Computed values

Crystal  Symmetry  Case  Method  Remark  Result  measured
CuGaTeS  Cc  -1% biaxial strain in the (001) plane  PBEsol  -  strain energy Es 1.214 meV atom⁻¹; mean in-plane stress σ∥ (positive = tensile) -0.850 GPa  -
UPd₂Si₂  I4/mmm  +3.6% biaxial strain in the (001) plane  MACE-MPA-0 (machine-learned potential)  -  volume 17.6 A^3/atom  unstrained UPd2Si2 (I4/mmm): volume = 17.67 Å³/atom (diffraction)
hcp Ar  P63/mmc  -  rVV10  -  volume 34.3 A^3/atom  -
PbZrO3  Amm2  -  PET-MAD-S 1.6+D3(BJ) (machine-learned potential)  -  volume 14.5 A^3/atom  volume = 14.36 Å³/atom (diffraction)
Al₅P₂As₃  I4̄m2  -  r2SCAN  -  volume 21.9 A^3/atom  -
Rh₆NiPt  Cmmm  -  r2SCAN  -  lattice parameter a 5.363 Å; b-axis lattice constant 7.580 Å; length of lattice vector c 5.367 Å; density 13.26 g/cm3; average nearest-neighbor distance 2.651 Å  -
Zn₃PdGa₂Al₃  P6̄2m  -  r2SCAN-L  -  E_f -0.10 eV atom⁻¹  -
CoRhF₆  R3̄  -  optPBE-vdW  doubtful: it includes the strain energy of another functional's geometry  E_f -1.81 eV atom⁻¹  -
Hf3Ta4TiSi4  Amm2  +1% biaxial strain in the (001) plane  r2SCAN-L  -  calculated bandgap energy 0.00 eV  -
Mg₃HfTi₂Ag₆  Cmmm  -1% uniaxial strain along [100]  HSE06  -  calculated bandgap energy 0.00 eV  -
Mn₂P (dimanganese phosphide)  P6₃/mmc  -  PBEsol  doubtful: it relaxed to a cell whose proportions differ from the given one's by over 8%  E_f -0.33 eV atom⁻¹  -
Li₂MgSnS₄  I4̄  -  r2SCAN  -  calculated bandgap energy 3.05 eV  -
LaPtSbO₆  P3̄1m  -  r2SCAN  -  hole conductivity effective mass (directional harmonic mean) 2.525 m_e; energy relative to the ordered P312 structure 52.27 meV atom⁻¹  -
Fe₆TlGe  P4/mmm  -  PET-OMat-S (machine-learned potential)  -  lowest zone-centre optic mode frequency (negative when imaginary) 89.36 cm^-1  -
tetragonal LaVO4  I41/amd  +2% uniaxial strain along [100]  r2SCAN  -  strain energy Es 2.927 meV atom⁻¹; σ_uniaxial (tensile > 0) 3.200 GPa  -
Mn₂Fe₂PtNi₃  C2/m  -  PBEsol+DMFT  -  maximum dynamically screened moment of a d shell in the paramagnetic state 3.200 μ_B; maximum equal-time d-shell moment 3.441 μ_B  -
La4SnPbO10  P2/m  +4.5% uniaxial strain along [010], other dimensions held  r2SCAN+rVV10  -  me* 0.43 m_e  -
Ga₇AlS₈  P3m1  +2% biaxial strain in the (0001) plane, other dimensions held  HSE06+D3  -  calculated bandgap energy 2.22 eV  -
LiH3O2  C2/m  +1.5% biaxial strain in the (001) plane  HSE06+BSE  -  ground-state direct-exciton binding energy 1.304 eV; energy of the lowest optically active exciton 5.698 eV; refractive index at λ = 589 nm from the Bethe–Salpeter equation 1.575  unstrained LiH3O2 (monoclinic, C2/m): refractive index = 1.46 (at 589 nm, least principal value, 298 K)
ZnMnO₂F₂  Cmmm  -  LDA  -  density of states within about 0.2 eV of the Fermi energy 0.510 states/eV per atom; spin polarization near the Fermi level 97.88 %; highest spin moment of any atom 3.160 μ_B  -
C10F8  P21/c  at 1 GPa  GLLB-SC  -  calculated bandgap energy 4.40 eV  -
V₈Cr  I4/mmm  -  PBEsol  -  elastic modulus C33 321.7 GPa; elastic modulus C44 16.77 GPa; νH 0.415; polycrystalline longitudinal sound velocity 6.170 km s⁻¹; transverse wave speed cT in a polycrystalline solid 2.349 km s⁻¹; θD^el 339.9 K  -
Bi₁₂HfO₂₀  I23  -  MS1  doubtful: it includes the strain energy of another functional's geometry  E_f -1.35 eV atom⁻¹  -
Ge₂SeTe  Pmn2₁  +2.4% biaxial strain in the (010) plane  GLLB-SC  -  me* 0.26 m_e  -
In₅Ga₃As₈  C2/m  on the lattice of In5Ga3Sb8  BEEF-vdW  -  density of states within about 0.4 eV of the Fermi energy 0.479 states/eV per atom  -
TaSiC₂  P3m1  -0.8% biaxial strain in the (0001) plane  r2SCAN  -  density of states within about 0.4 eV of the Fermi energy 0.306 states/eV per atom; strain energy Es 2.250 meV atom⁻¹; mean in-plane stress σ∥ (positive = tensile) -3.617 GPa  -
NbAg₇  Fm3̄m  -  PET-OMat-S (machine-learned potential)  -  incompressibility 95 GPa  -
Hf₃Zr₃PtPd  R3  -  LDA  doubtful: it includes the strain energy of another functional's geometry  E_f -0.44 eV atom⁻¹  -
Ti₂FeIr₂CuGa₂  P4̄m2  -1% biaxial strain in the (001) plane  r2SCAN  doubtful  volume 13.7 A^3/atom  -
HfTi₅C₂  Pm  -  PET-OMat-S (machine-learned potential)  -  volume 15.2 A^3/atom  -
RhPb2  Fm-3m  -  r2SCAN  -  incompressibility 85 GPa  -
MgZrTe2  P63/mmc  -  AM05  -  calculated bandgap energy 0.28 eV  -